Computed values

According to r²SCAN+D3, the lutetium silver hydride Lu2AgH2 (I4/mmm) has an average volume per atom of 14.8 A^3/atom.

According to r²SCAN, TaNF (P21/c) has an average volume per atom of 12.4 A^3/atom.

According to r²SCAN+rVV10, the calcium yttrium sulfide Ca2Y2S5 (Cmcm) has an average volume per atom of 23.6 A^3/atom.

According to r²SCAN+rVV10, O6SSc2 (C2/c) has an average volume per atom of 10.1 A^3/atom.

At the HSE level, K3ZnH5 (I4/mcm) shows an average volume per atom of 17.6 A^3/atom. In experiments on it, the volume is 17.83 Å³/atom (diffraction).

At the GGA-PBE level, I2O3Pb4 (C222) shows an average volume per atom of 26.9 A^3/atom.

At the GGA-PBE level, Na2O4Te (C2/c) shows an average volume per atom of 14.0 A^3/atom. Measurements on Na2O4Te (Pbcn) find a volume of 13.22 Å³/atom (diffraction).

According to GGA-PBE, the lithium manganese fluoride Li2Mn3F12 (C2) has an average volume per atom of 11.4 A^3/atom.

At the r²SCAN level, the europium platinum germanide EuPtGe3 (I4mm) shows an average volume per atom of 20.1 A^3/atom. In experiments on it, the volume is 20.05 Å³/atom (293 K, diffraction).

At the r²SCAN level, the calcium vanadium arsenide CaV2As2 (I4/mmm) shows an average volume per atom of 18.4 A^3/atom.

At the r²SCAN level, La2NiCoO6 (R-3) shows an average volume per atom of 11.3 A^3/atom.

At the r²SCAN level, CdClNZn (Pnma) shows an average volume per atom of 19.5 A^3/atom.

At the GGA-PBE level, the potassium mercury oxide K2HgO2 (I4/mmm) (NM calculation) shows an average volume per atom of 22.5 A^3/atom. When K2HgO2 (I4/mmm) is measured, the volume is 21.47 Å³/atom (diffraction).

At the r²SCAN+U level, CdNiO6Te (R3) shows an average volume per atom of 12.4 A^3/atom.

According to GGA-PBE, the lanthanum zinc arsenide LaZn3As3 (P63/mmc) has an average volume per atom of 23.0 A^3/atom. In the lab, LaZn3As3 (Pnma) shows a volume of 21.41 Å³/atom (296 K, diffraction).

At the r²SCAN level, the cesium vanadium molybdenum oxide CsVMo2O8 (P-3m1) shows an average volume per atom of 18.8 A^3/atom. When CsVMo2O8 (P-3m1) is measured, the volume is 18.45 Å³/atom (diffraction).

According to r²SCAN, the potassium sodium phosphide KNa2P (Fm-3m) has an average volume per atom of 23.1 A^3/atom.

At the r²SCANh level, Zn3Ta2O8 (C2/c) shows an average volume per atom of 11.1 A^3/atom. Experimentally, it has a volume of 12.26 Å³/atom (diffraction).

At the r²SCAN+U level, MnClF2 (P4/mbm) shows an average volume per atom of 17.2 A^3/atom.

At the GGA-PBE level, the cesium manganese chloride Cs3MnCl5 (I4/mcm) shows an average volume per atom of 37.2 A^3/atom.

According to r²SCAN+U, the potassium strontium chromium fluoride KSrCrF6 (R3) has an average volume per atom of 17.1 A^3/atom.

According to r²SCAN+rVV10, monoclinic Y2O3 (C2/m) has an average volume per atom of 13.6 A^3/atom. In experiments on Y2O3 (Ia-3), the volume is 14.90 Å³/atom (295 K, diffraction).

According to r²SCAN, the potassium bismuth selenide KBiSe2 (C2/c) has an average volume per atom of 33.7 A^3/atom. Experimentally, KBiSe2 (R-3m) has a volume of 30.22 Å³/atom (298 K, diffraction).

At the r²SCAN level, the scandium manganese boride ScMn2B2 (I4/mmm) (NM calculation) shows an average volume per atom of 10.3 A^3/atom.